First-principles data

Task: estimate the r²SCAN+D4 result for a neutral Zn vacancy (next to 4 S) in Cd2Zn3S4Se in R3m (40-atom cell) (remark: doubtful: the moment doesn't fit the electron count, so bands are partly filled on this k-mesh).
Answer: total magnetization of the cell 1.653 μ_B and largest local magnetic moment (spin contribution) 0.215 μ_B

Task: estimate the PBE0 result for a substitutional N impurity at the O site (N_O) in rutile-type ZrO2 in No. 136 (substitution level 1/16) (remark: doubtful).
Answer: computed largest gap near EF 3.361 eV
In the lab, ZrO2 (phase not stated) shows a band gap of 5.8 eV (gate oxide).

Q: What does SCAN give for AlSb(110) (8.8 Å slab) (remark: doubtful: it includes the strain energy of another functional's geometry)?
A: The E_surf is 0.68 J/m^2.

Task: estimate the LDA result for a two-dimensional (2D) nanosheet of monoclinic ordered Hf0.8Zr0.2Se2 in No. 12 (layer count 2).
Answer: electron affinity 5.39 eV

Task: estimate the vdW-DF-C09 result for monoclinic LaAlTa2O8 in No. 8.
Answer: conduction-band effective mass 0.86 m_0

Task: estimate the PBE+U result for Cs2LiCoF6 in R-3m.
Answer: largest local magnetic moment (spin contribution) 3.251 μ_B

Q: What does LDA give for GaSb(110) (17.1 Å slab)?
A: The ionization potential is 4.63 eV.
Experimentally, it has an ionisation energy of 4.79 eV (single crystal, (110) face, 1x1 surface).

Task: estimate the PBEsol result for trigonal W2MoO9 in No. 164.
Answer: cell volume per atom 13.7 Å^3/atom

Q: What does r²SCAN+D3(BJ) give for α-CdSO4(100) (13.2 Å slab)?
A: The ionization potential is 8.01 eV.

Q: What does r2SCAN give for rhombohedral Ca2N in No. 166?
A: The heat of formation is -0.91 eV atom⁻¹.

Q: What does PET-OMAD-S (machine-learned potential) give for trigonal Ga2AlPAs2(11-20) in No. 156 (7.9 Å slab)?
A: The E_surf is 0.74 J/m^2.

Q: What does PBE give for cubic ordered AlAs0.25P0.75 in No. 215?
A: The ρ_calc is 2.656 g/cm³, the average distance from each atom to its closest neighbor is 2.403 Å, the unit cell dimension a is 5.566 Å, the mean interatomic distance between phosphorus and its 4 nearest neighbouring atoms is 2.396 Å and the mean interatomic distance between arsenic and its 4 nearest neighbouring atoms is 2.453 Å.

Q: What does PBE give for orthorhombic PdSi(001) (12.4 Å slab)?
A: The workfunction is 4.60 eV.

Task: estimate the r2SCAN result for monoclinic TaWGe2Si2 in No. 8.
Answer: density of electronic states g(E) within roughly 0.4 eV on either side of the Fermi level 0.241 states/eV per atom and WGeSi–TaGeSi mixing energy (Cm endmembers as reference) 0.498 meV/atom

Task: estimate the PBE+D3(BJ) result for a two-dimensional (2D) nanosheet of monoclinic AsNbS4 in No. 8 (1-layer).
Answer: cleavage energy 0.43 J/m^2

Task: estimate the PBE result for Be3La2As3P in Amm2.
Answer: cell volume per atom 23.8 Å^3/atom

Q: What does PET-OMat-S+D3(BJ) (machine-learned potential) give for rhombohedral BiSbSeTe2 in No. 160?
A: The elastic stiffness c44 is 31.35 GPa and the Voigt-Reuss-Hill Poisson ratio ν_VRH is 0.284.

Task: estimate the PBEsol result for tetragonal Hf3Ge2(100) in No. 127 (3.5 Å slab).
Answer: density of electronic states g(E) within roughly 0.2 eV on either side of the Fermi level 1.385 states/eV per atom

Q: What does RPBE give for monoclinic CoAuSe4(010) in No. 14 (6.0 Å slab) (remark: doubtful)?
A: The density of electronic states g(E) within roughly 0.2 eV on either side of the Fermi level is 0.545 states/eV per atom.

Q: What does PBE give for a substitutional Hg impurity at the Al site (Hg_Al) in rhombohedral InGa2AlO6 in No. 146 (substitution level 1/4)?
A: The unit cell dimension a is 5.204 Å, the length of lattice vector c is 13.95 Å, the average bond length at the dopant site (6 nearest neighbors) is 2.291 Å and the relative change in volume per atom is 4.565 %.

Q: What does LAK give for the neutral Lu vacancy (V_Lu) in tetragonal LuH2 in No. 139 ((001)-oriented, in-plane biaxial strain of -2%, supercell size 24 atoms)?
A: The density of electronic states g(E) within roughly 0.4 eV on either side of the Fermi level is 0.175 states/eV per atom.

Task: estimate the PBE result for orthorhombic Co2NiSi6(100) in No. 71 (7.5 Å slab).
Answer: density of electronic states g(E) within roughly 0.2 eV on either side of the Fermi level 0.530 states/eV per atom

Q: What does PBE give for hexagonal CaGe2(11-20) in No. 186 (8.0 Å slab)?
A: The computed energy band gap is 0.40 eV.

Task: estimate the r²SCAN+D4 result for orthorhombic InGaZnO4 in No. 74.
Answer: computed largest gap near EF 2.334 eV and computed energy of the lowest unoccupied state relative to the highest occupied state 2.334 eV
As measured, InGaZnO4 (R-3m) has a band gap of 3.27 eV (powder, optical gap).

Task: estimate the PBE result for the (010) surface of TiAl2 in Cmmm (18.1 Å film) (remark: doubtful: it includes the strain energy of another functional's geometry).
Answer: E_surf 1.55 J/m^2

Q: What does PBEsol give for CdSnO3 in C2/m (remark: doubtful: it includes the strain energy of another functional's geometry)?
A: The heat of formation is -1.30 eV atom⁻¹.

Task: estimate the PBEsol result for the neutral S vacancy (V_S) in a sheet of ZrS2 (36-atom host supercell).
Answer: vertical height h between the lowest and highest atoms 3.132 Å, average nearest-neighbor outward relaxation at the defect site 0.392 Å and displacement d_max of the most displaced host atom 0.392 Å

Q: What does PBEsol give for a film with its surfaces parallel to the (10-10) planes of CrGeTe2 (thickness: approx. 11 Å, indexing: ordered cell, substitution: Se for outermost Te) (remark: doubtful: the cell may not be fully relaxed)?
A: The workfunction is 4.61 eV.

Q: What does PBE give for tetragonal BaSrZr2O6 in No. 107?
A: The ρ_calc is 5.620 g/cm³, the average distance from each atom to its closest neighbor is 2.234 Å, the unit cell dimension a is 5.939 Å, the length of lattice vector c is 8.434 Å and the mean interatomic distance between zirconium and its 6 nearest neighbouring atoms is 2.104 Å.

Task: estimate the PBE result for rock-salt NbC(001) in No. 225 (13.5 Å slab).
Answer: average distance from each atom to its closest neighbor 2.184 Å, film thickness (nucleus to nucleus) 11.30 Å and shortest nearest-neighbor distance 2.076 Å

Task: estimate the PBEsol result for EuGe2-type CaSi2(11-20) in No. 164 (15.5 Å slab).
Answer: E_surf 0.86 J/m^2

Task: estimate the SevenNet-0 (machine-learned potential) result for trigonal In3PAsSb in No. 156 (remark: without LO-TO splitting).
Answer: top zone-centre optical mode 281 1/cm